Calculated properties

crystal	space group	system	theory	atomic volume [Å³/atom]	lab value
Al4PAs2Sb	No. 6	+1.6% [001] uniaxial strain	PBEsol	24	-
Zr3Nb2O10	No. 12	-2.4% [100] uniaxial strain	PBEsol	10	-
Pt2NiAg2Cu7	No. 47	-1.2% (001) biaxial strain	EAM (force field)	13	-
TaWCo6	No. 123	-3.6% [110] uniaxial strain	EAM (force field)	12	-
GdO	No. 160	-	PBEsol	19	-
RbTe2Se6	No. 166	pressurized to 3 GPa	rev-vdW-DF2	32	-
ScNbO4	P-4m2	-	LDA	10	-
antiperovskite Ca3PbO	Pm-3m	at 1 GPa	PBE	23	Ca3PbO (Pm-3m) at ambient pressure: volume = 22.77 Å³/atom (diffraction)
L12 PdFe3	-	non-spin-polarized	PBE	12	PdFe3 (Pm-3m): volume = 13.91 Å³/atom (diffraction)
SrZrPd4Ga4	No. 99	-1.5% (001) biaxial strain	PET-OMat-S (machine-learned potential)	19	-
Hg2SeTe	No. 160	+1% (10-10) biaxial strain	LDA	31	-
Ga-II	No. 220	-1% (111) biaxial strain	r2SCAN	18	unstrained Ga (Cmcm): volume = 18.63 Å³/atom (220 K, diffraction)
LuGaYN3	No. 44	-	RPBE	13	-
zincblende InSb	-	-	PBEsol+D3(BJ)	33	volume = 33.98 Å³/atom (diffraction)
Ta3SnSe6	No. 193	-	PBE	24	-
ScAlP2	P4/mmm	-	r2SCAN	18	-
3R-WS2	-	+0.8% [11-20] uniaxial strain	MACE-MPA-0+D3(BJ) (machine-learned potential)	18	unstrained WS2 (R3m): volume = 17.74 Å³/atom (diffraction)
Co2NiCu	No. 8	-	LDA	10	-
bridgmanite (MgSiO3)	-	pressurized to 2.5 GPa	rigid-ion Morse (force field)	9	MgSiO3 (Pnma) at ambient pressure: volume = 8.12 Å³/atom (diffraction)
paraelectric LiNbO3	-	-	LDA	10	volume = 10.29 Å³/atom (diffraction)
WMo3Te8	No. 187	-1.2% (0001) biaxial strain	rev-vdW-DF2	25	-
zinc-blende GaP	F-43m	-	LDA	20	volume = 20.24 Å³/atom (diffraction)
Ge3Si7	R3m	-	PBEsol	21	-
Ba2LaTaO6	P4/mmm	-	LAK	17	-
CdSn2O3	C2/m	-2.4% uniaxial strain along [010]	PET-OMAD-S (machine-learned potential)	17	-
HfTaNb2N4	No. 25	-0.5% (001) biaxial strain	PET-OMat-S (machine-learned potential)	11	-
GeSi3O8	Immm	-1.5% uniaxial strain along [010]	rigid-ion Morse (force field)	9	-
InGaAlAs3	Imm2	-	PBEsol	24	-
WNbO4	Cmmm	+4.5% biaxial strain in the (001) plane	PBEsol	12	-
ZrTiO4	No. 115	-	LDA	10	-
CeCu2Ge2	I4/mmm	+1.5% biaxial strain in the (001) plane	PBE	18	-
B1 PbSe	-	-	LDA	27	volume = 28.71 Å³/atom (diffraction)